DFT results

* tetragonal Ag3Cu4 [I4/mmm]: HSE06 computed band gap 0.00 eV
* triclinic FeTi2O5 (ferrous dititanate) [P-1], substitutional sulfur on the oxygen site (next to 2 Fe and 2 Ti), substituted fraction x = 1/20: r²SCAN+rVV10 substitution energy E_sub 3.75 eV
* rhombohedral CsInF3 [R-3], neutral fluorine vacancy defect, 30-atom supercell: r²SCAN average displacement of first-nearest-neighbor atoms away from the defect site -0.312 Å, maximum change in position of a host atom 0.432 Å
* tetragonal YbGdCu4 [I-4m2]: PBEsol (remark: 4f moments left out) density of states within about 0.4 eV of the Fermi energy 0.888 states/eV per atom, spin polarisation in the vicinity of the Fermi level -25.13 %, maximum spin magnetic moment on a single atom 6.817 μB
* orthorhombic CaMg2Ti2O7 [Imm2], neutral titanium self-interstitial, 24-atom supercell: r²SCAN (remark: doubtful: the moment doesn't fit the electron count, so bands are partly filled on this k-mesh) net spin magnetisation per cell 3.25 μB, maximum spin magnetic moment on a single atom 0.719 μB
* monoclinic Sn2Si6C7Ge [Cm]: r²SCAN+SOC density of states within about 0.4 eV of the Fermi energy 0.060 states/eV per atom
* hexagonal Ca2Mg2CuP3 [P6_3/mmc], neutral phosphorus-on-copper antisite, 48-atom host supercell, chemical potentials taken from the elemental phases: r²SCAN energy of formation 1.37 eV
* tetragonal ScSbTe [I4/mmm], (100) surface plane, d_slab = 10.3 Å: WC computed band gap 0.00 eV
* NbPt2 [Immm], Ga substituting for Pt, 1 in 18: PBEsol substitution energy E_sub 0.39 eV
* Mo2AlSiGe2 [Amm2]: r²SCAN mean atomic volume 14.6 Å^3/atom
* monoclinic SiO2 (silicon(IV) oxide) [C2/c], substitutional bromine on the oxygen site (site 1 of 3), doped with 8.33% bromine: PBEsol net spin magnetisation per cell 1 μB, maximum spin magnetic moment on a single atom 0.140 μB
* ScIrAl2, film with its surfaces parallel to the (001) planes, slab thickness of about 14 Å, indexed in the ordered cell, Al atoms nearest the surface replaced with Si: HSE06 density of states within about 0.2 eV of the Fermi energy 0.358 states/eV per atom
* BiSb2Te3 [P-3m1], Se substituting for Te (next to 3 Sb), 1 in 24: mBEEF (remark: doubtful: it includes the strain energy of another functional's geometry) substitution energy E_sub 0.01 eV
* Rb4PtAsP [C2/m]: r²SCAN ΔHf -0.48 eV atom⁻¹
* delafossite AgAlO2 [R-3m], Zn substituting for Al, 1 in 7: r²SCAN lattice parameter along the a axis 2.909 Å, c-axis length 18.27 Å, mean distance between the dopant and its 6 nearest neighbours 2.062 Å, relative change in mean atomic volume 1.322 %
* A15 Mo3Al [Pm-3n], substitutional palladium on the molybdenum site, substituted fraction x = 1/24: PBEsol substitution energy E_sub 0.94 eV
* monoclinic Sn4Si3Ge5 [Cm]: HSE06 density of states within about 0.4 eV of the Fermi energy 0.036 states/eV per atom
* rhombohedral KCrS2 (potassium chromium disulfide) [R3m]: LAK maximum spin magnetic moment on a single atom 3.077 μB; vs measured: KCrS2 (R-3m): ordered moment 3.04 μB (for Cr, by neutron scattering)
* monoclinic BeZnS2 [Cm], (010) surface plane, d_slab = 9.0 Å: r²SCAN ionization energy 6.52 eV
* orthorhombic Rb2CuAgHfTe4 [C222]: PET-OMat-S (machine-learned potential) ΔHf -0.75 eV atom⁻¹
* ZrBrCl, ultrathin sheet: HISS (remark: doubtful) ionization energy 4.47 eV
* monoclinic ZrNi5Zn7 [C2], neutral zinc vacancy defect (next to 4 Ni, 9 Zn and 1 Zr), 26-atom supercell: HSE06 density of states within about 0.4 eV of the Fermi energy 0.381 states/eV per atom
* monoclinic Sr2CaAg2Al7 [C2/m], neutral aluminum vacancy defect (site 1 of 3), 36-atom host supercell, chemical potentials taken from the elemental phases: vdW-DF-cx (remark: doubtful: it includes the strain energy of another functional's geometry) energy of formation 1.60 eV
* trigonal MgCdZnSe3 [P3m1], (11-20) surface plane, d_slab = 10.4 Å: LDA ionization energy 5.97 eV